Hf2ZrNbN4 (space group I-4m2, tetragonal) was studied in DFT-PBEsol, where its energy of formation equals -1.7 eV per atom.

Ba2Au6AgZn (space group C2/m, monoclinic) was studied in DFT-PBEsol, where its lattice constant a equals 11.86 Å, its lattice constant b equals 6.893 Å, its lattice constant c equals 7.097 Å, its density equals 11.04 g/cm³, its mean distance to the nearest neighbour equals 2.681 Å and its β of the conventional cell equals 122.4 °.

A neutral Si vacancy (site 4 of 4) in TiNi3Si4 (space group Pmc21) (32-atom cell, from the pure elements) was studied in DFT (LDA) (remark: doubtful: it includes the strain energy of another functional's geometry), where its defect formation energy equals 2.2 eV.

Within DFT-PBEsol, B20 CrGe is found to have a net moment of 0.4 μB per atom.

Within DFT-r2SCAN, B on the Si site (B(Si)) (site 2 of 2) in HfSiC2 (space group P63mc, hexagonal) (site fraction 1/12) is found to have a lattice constant a of 3.287 Å, a lattice constant c of 22.13 Å, a mean distance from the doped site to its 4 nearest neighbours of 1.881 Å and a change in volume per atom of -0.967 %.

Within PET-OMat-S (machine-learned potential), a neutral missing Te atom (v(Te)) (site 1 of 2) in PbSn2Te3 (space group Immm, orthorhombic) (30-atom supercell, elemental reference states) is found to have a defect formation energy of 1.9 eV.

Within DFT-HSE06, I on the S site (I(S)) (site 5 of 5) in MgZn5S5Te (space group P3m1, trigonal) (site fraction 1/15) is found to have a calculated widest gap near the Fermi level of 0.879 eV and a calculated gap between filled and empty levels of 0.000 eV.

the Ir2O2F3(001) surface (space group C2/c, monoclinic) (film thickness 10.8 Å) was studied in r²SCAN+D3(BJ), where its work function equals 6.0 eV.

Within DFT-PBEsol, Sn on the Sb site (Sn(Sb)) (site 2 of 3) in La2MnPd3Sb4 (space group C222, orthorhombic) (site fraction 1/12) (remark: not the ground state) is found to have a lattice constant a of 6.406 Å, a lattice constant b of 6.423 Å, a lattice constant c of 10.81 Å, a mean distance from the doped site to its 4 nearest neighbours of 2.675 Å and a change in volume per atom of -0.284 %.

Within DFT-r2SCAN, Ag5Cd (space group C2/m, monoclinic) is found to have a volume of 18 Å³ per atom.

Ti4N (space group Cmmm, orthorhombic) was studied in N12-SX, where its density of states within about 0.4 eV of the Fermi level equals 0.395 states/eV per atom.

ordered Al0.5In0.5VO4 (space group C2/m, monoclinic) was studied in G0W0+BSE, where its binding energy of the lowest direct exciton equals 1.343 eV, its energy of the lowest bright exciton equals 4.627 eV and its refractive index at 589 nm with excitons equals 2.009.

Within DFT (LDA), YNi3Cu2 (space group P6/mmm, hexagonal) is found to have a density of states within about 0.4 eV of the Fermi level of 0.752 states/eV per atom.

the YIr4Ge6(100) surface (space group I-42m, tetragonal) (film thickness 9.9 Å) was studied in DFT-r2SCAN, where its work function equals 4.7 eV.

Within DFT-HSE06, Y2CuS (space group P21/m, monoclinic) is found to have a calculated band gap of 0.0 eV.

Nb3Si2 (space group P4/mbm, tetragonal) was studied in SG4, where its density of states within about 0.4 eV of the Fermi level equals 0.590 states/eV per atom.

Within DFT-PBEsol, a neutral missing Au atom (v(Au)) in KAuC2 (space group P4/mmm, tetragonal) (calculated in a cell of 32 atoms) (remark: doubtful: the moment doesn't fit the electron count, so bands are partly filled on this k-mesh) is found to have a net spin moment of the cell of 0.670 μB and a largest spin moment on one atom of 0.107 μB.

Within HSE06+D3(BJ), Si on the Bi site (Si(Bi)) (site 2 of 3) in Bi3InSe6 (space group Cm, monoclinic) (site fraction 1/9) is found to have a calculated widest gap near the Fermi level of 0.565 eV, a calculated gap between filled and empty levels of 0.565 eV, a net spin moment of the cell of 1 μB and a largest spin moment on one atom of 0.215 μB. In experiments on Bi1.5In0.5Se3 (alloy, R-3m), the band gap is 0.6 eV (film, optical).

Zr3Pt2Se10 (space group C2/m, monoclinic) was studied in HSE06+D3, where its density equals 6.546 g/cm³, its mean distance to the nearest neighbour equals 2.584 Å, its lattice constant a equals 14.21 Å, its lattice constant b equals 3.734 Å, its lattice constant c equals 13.89 Å and its β of the conventional cell equals 90.23 °.

Mg3Rh2Zn4 (space group C2/m, monoclinic) was studied in DFT-PBEsol, where its bulk modulus equals 103 GPa.

Within DFT-r2SCAN, a (10-10) film of TiNbNi2Zn2 (about 15 Å thick, with Co for the outermost Ni) (remark: doubtful) is found to have a work function of 4.7 eV.

Within DFT-HSE06, the (10-10) surface of ZrTiN2 (space group P-3m1) (3.6 Å film) (remark: doubtful) is found to have a work function of 3.4 eV.

Within DFT-PBEsol, Ga on the Al site (Ga(Al)) (site 2 of 3) in CoAl5 (space group P-3m1, trigonal) (site fraction 1/20) is found to have a density of states within about 0.4 eV of the Fermi level of 0.514 states/eV per atom, a spin polarisation near the Fermi level of -14.46 %, a net spin moment of the cell of 2.13 μB and a largest spin moment on one atom of 0.562 μB.

Co on the Fe site (Co(Fe)) (site 1 of 2) in dhcp FeH (Co doping level: 25%) was studied in DFT-HSE06, where its density of states within about 0.4 eV of the Fermi level equals 0.170 states/eV per atom, its spin polarisation near the Fermi level equals -54.74 %, its net spin moment of the cell equals 10.58 μB and its largest spin moment on one atom equals 2.936 μB.

Within MACE-MPA-0 (machine-learned potential), P on the N site (P(N)) in θ-TaN (site fraction 1/18) is found to have a substitution energy of 2.9 eV.

Ta4BiS7 (space group R-3m, rhombohedral) (well-separated dopants) was studied in rVV10 (remark: doubtful), where its interaction energy of the pair (negative for attraction) equals -0.118 eV.

KGeH3 (space group P21/m, monoclinic) was studied in r²SCAN+D3(BJ) (remark: doubtful: it includes the strain energy of another functional's geometry), where its energy of formation equals -0.2 eV per atom.

Within DFT-PBEsol, ordered BaCd0.5Zn0.5OS (space group P3m1, trigonal) is found to have an elastic constant C33 of 76.27 GPa, an elastic constant C44 of 26.67 GPa, a Poisson's ratio (Hill average) of 0.324, a longitudinal speed of sound in a polycrystal of 4.192 km/s, a transverse speed of sound in a polycrystal of 2.138 km/s and an elastic Debye temperature of 254.5 K.

Within DFT-r2SCAN, Mn on the Nb site (Mn(Nb)) in rocksalt NbC (site fraction 1/16) is found to have a lattice constant a of 4.471 Å, a mean distance from the doped site to its 6 nearest neighbours of 2.199 Å and a change in volume per atom of -0.731 %.

The neutral Sn self-interstitial (Sn(i)) in TiSn3S8 (space group R-3m, rhombohedral) (24-atom supercell, elemental reference states) was studied in DFT-PBEsol (remark: doubtful), where its defect formation energy equals -0.8 eV.

CoCuSn4 (space group R-3m, rhombohedral) was studied in SevenNet-l3i5 (machine-learned potential), where its lowest optical phonon at the zone centre (negative if imaginary) equals 49.61 cm⁻¹.

A neutral missing B atom (Va(B)) (site 1 of 2) in ScV3B8 (space group P6/mmm, hexagonal) (calculated in a cell of 48 atoms) was studied in DFT-r2SCAN, where its mean outward shift of the defect site's first shell of neighbours equals 0.027 Å and its largest shift of a host atom equals 0.059 Å.